Computed values

[DFT-PBEsol] tetragonal Ba2 Se6 Sn1 Zr1 (space group P4/mmm): cell parameter a = 5.232 Å, unit-cell edge length c = 10.55 Å, calculated density = 5.509 g/cm3, average nearest-neighbor distance = 2.826 Å
[LAK] alpha-tungsten trioxide (space group P4/nmm): atomic volume = 14.2 Å³/atom [measured: volume 13.83 Å³/atom (diffraction)]
[DFT-r2SCAN] monoclinic Co1 Nb1 O4 (space group C2/m): net magnetic moment μ = 0.00 μB per atom
[DFT-PBE] orthorhombic Cd7 S3 Se2 Te2 (space group Imm2), biaxially strained by +0.5% in the (010) plane: electron band mass = 0.06 m₀
[DFT-PBE] RuPb2TaO6 (space group Fm-3m): formation energy = -1.59 eV atom⁻¹
[DFT-PBEsol] orthorhombic Co1 Fe3 Ni7 Pd1 (space group Pmm2), biaxially strained by +1.5% in the (001) plane: maximum first-shell bond length around iron = 2.584 Å, strain perpendicular to the (001) plane = -1.780 %
[DFT-r2SCAN] orthorhombic Mg1 O4 Zn3 (space group Pmm2), under uniaxial strain of +1.6% in the [100] direction, other dimensions fixed: electron band mass = 0.24 m₀
[DFT-PBEsol] orthorhombic Cu1 O1 S1 Y1 (space group Pmm2), P = 15 GPa: atomic volume = 14.7 Å³/atom
[DFT-PBEsol] monoclinic Ge1 O8 Si3 (space group C2/m): cell parameter a = 8.516 Å, b lattice parameter = 5.493 Å, unit-cell edge length c = 4.270 Å, calculated density = 4.737 g/cm3, average nearest-neighbor distance = 1.786 Å, β (conventional cell) = 90.40 °
[DFT-PBEsol] rosiaite-type calcium metaantimonate, uniaxial strain ε = +1.5% along [1-100]: atomic volume = 13.5 Å³/atom [measured: unstrained CaSb2O6 (P-31m): volume 13.27 Å³/atom (294 K, diffraction)]
[PET-MAD-S 1.6 (machine-learned potential)] NaCuClI (space group P4/mmm): atomic volume = 23.9 Å³/atom
[DFT-PBEsol] rutile hafnium oxide (space group P42/mnm): relative energy E_rel (reference: Pbca structure) = 47.47 meV/atom